When a carbon atom occupying a bismuth lattice site (CBi) in cubic La₃Cu₃Bi₄ in I-43d, no. 220 is calculated with DFT-HSE06, the transition level above valence band (0/-1) is 0.01 eV and the transition level below conduction band (0/-1) is 0.52 eV.
We ran r²SCAN with HSE06 band edges on an aluminum atom occupying a zinc lattice site (AlZn) in tetragonal ordered Cd₀.₅Zn₀.₅S in P-4m2, no. 115 and found that its transition level above valence band (+1/0) is 2.51 eV and its transition level below conduction band (+1/0) is 0.03 eV.
When a magnesium atom occupying a gallium lattice site (MgGa) in monoclinic ordered In₀.₂₅Ga₀.₇₅N in Cm, no. 8 (Wyckoff 2a, (x, y, z) = (0.75, 0, 0.09), μi fixed by the compound's decomposition products) is calculated with r²SCAN with HSE06 band edges, the formation energy with Fermi level at valence band top (charge 0) is 1.61 eV and the formation energy with Fermi level at valence band top (charge -1) is 1.68 eV.
When the (001) surface of La2ScRhO6 in P21/c (ending in half a plane of La2O2 over 2 O) is calculated with DFT-r2SCAN, the empty surface states below conduction bottom is 1.34 eV and the tensile surface stress averaged over directions is 0.0 N/m.
We ran r²SCAN+rVV10 on the (101) surface of C3H8Cl5N2NaO2Os in P-1 (ending in H over O, from the bulk band edges) and found that its ionization potential is 5.69 eV.
When the (001) surface of orthorhombic Ca2Si in Pnma (ending in Ca over Si, from the bulk band edges) is calculated with DFT-r2SCAN, the electron affinity is 2.07 eV.
When a random alloy of Hf0.37Zr0.63Se2 in P-3m1 is calculated with r²SCAN+rVV10, the mean nearest neighbour distances (Hf–Se) is 2.67 Å and the mean nearest neighbour distances (Zr–Se) is 2.69 Å.
When a nitrogen atom occupying a sulfur lattice site (NS) in tetragonal AgCuCdSiS₄ in I-4, no. 82 is calculated with r²SCAN with HSE06 band edges (remark: further charges may be stable), the zero phonon line (electron capture at charge 0) is 1.35 eV, the relaxation energy (electron capture at charge 0) is 0.23 eV, the mean phonon energy (electron capture at charge 0) is 51 meV, the classical barrier to nonradiative capture (electron capture at charge 0) is 1.33 eV, the emission peak if radiative (electron capture at charge 0) is 1.12 eV and the emission width at 300 K (electron capture at charge 0) is 0.30 eV.
We ran r²SCAN+rVV10 on the (20-1) monoclinic C₆H₂Cl₃OTl surface in C2/c, no. 15 (outermost layer Cl, subsurface TlHOCl, from the bulk band edges) and found that its electron affinity is 2.35 eV.
We ran DFT-r2SCAN on a neutral Er vacancy in ErSi in Cmcm (Er-rich) and found that its formation energy is 3.46 eV.
We ran r²SCAN+rVV10 with HSE06 band edges on a germanium atom occupying an antimony lattice site (GeSb) in cubic Ca₂AuSb in Fm-3m, no. 225 and found that its transition level above valence band (0/-1) is 0.00 eV and its transition level below conduction band (0/-1) is 0.36 eV.
We ran DFT-r2SCAN on the (10-11) rhombohedral Mg₂Rh₃Sb₂ surface in R3m, no. 160 (outermost layer Sb, subsurface Rh, Mg, Rh, Sb and Rh and, on the other side, outermost layer Mg, subsurface Rh, Sb, Rh, Mg and Rh) and found that its mean surface energy is 1.28 J/m² and its mean tensile surface stress averaged over directions is 1.1 N/m.
We ran r²SCAN with HSE06 band edges on F on O's site in Au3ScO6 in P-1 (site 2i at 0.24 0.69 0.15, in equilibrium with the phases into which the crystal would decompose) and found that its formation energy with Fermi level in mid gap is 1.86 eV.
When the (0001) trigonal BaCaAg₂Sb₂ surface in P-3m1, no. 164 (outermost layer a half layer of Ba, subsurface Sb) is calculated with r²SCAN+rVV10, the tensile surface stress averaged over directions is 0.2 N/m.
When a neodymium atom occupying a mercury lattice site (NdHg) in rhombohedral ordered Mg₀.₈Hg₀.₂S in R3m, no. 160 is calculated with r²SCAN with HSE06 band edges (remark: further charges may be stable), the unpaired electrons outside 4f shells (charge +1) is 0.00 and the unpaired electrons outside 4f shells (charge 0) is 1.
We ran DFT-r2SCAN on the (100) cubic TaRuRhZn surface in F-43m, no. 216 (outermost layer a half layer of TaZn, subsurface RuRh) and found that its outer atoms move out from slab middle (Ta) is -0.34 Å and its outer atoms move out from slab middle (Zn) is -0.02 Å.
We ran DFT-r2SCAN on the (001) orthorhombic ScTi₂ surface in Cmcm, no. 63 (outermost layer ScTi₂, subsurface ScTi₂) and found that its moment within spheres of topmost atoms (Ti) is 0.98 μB.
When the (001) tetragonal Mg₂CdZn₂Te₅ surface in I-4m2, no. 119 (outermost layer a half layer of Cd, subsurface Te, from the bulk band edges) is calculated with DFT-HSE06, the ionization potential is 5.54 eV.
We ran r²SCAN+rVV10 on the (100) surface of Sn2GeF8 in C2/m (ending in Sn over 3 F, from the bulk band edges) and found that its electron affinity is 2.60 eV.
We ran DFT-r2SCAN on Bᵢ diffusion in zirconia (monoclinic, 3+ charge state) (remark: this method missed its lab check) and found that its migration barrier (along [0 0 1]) is 0.60 eV.
We ran DFT-r2SCAN on the (101) tetragonal SrIr₂Ge₂ surface in I4/mmm, no. 139 (outermost layer a half layer of Sr, subsurface Ir) and found that its surface energy is 1.48 J/m2.
We ran r²SCAN+U on a neutral oxygen vacancy defect (VO) in trigonal YCrTeO₆ in P-31c, no. 163 (oxygen chemical potential at its upper limit) and found that its formation energy is 3.89 eV.
We ran r²SCAN+rVV10 on monoclinic silicon diselenide in P2₁/c, no. 14 and found that its volume is 27.1 Å³/atom. As measured, SiSe2 (Ibam) has a volume of 28.28 Å³/atom (diffraction).
When an arsenic vacancy defect (VAs) in trigonal SrMg₂As₂ in P-3m1, no. 164 (growth conditions giving the lowest defect formation energy) is calculated with r²SCAN+rVV10 with HSE06 band edges (remark: further charges may be stable), the formation energy with Fermi level in mid gap is 1.14 eV.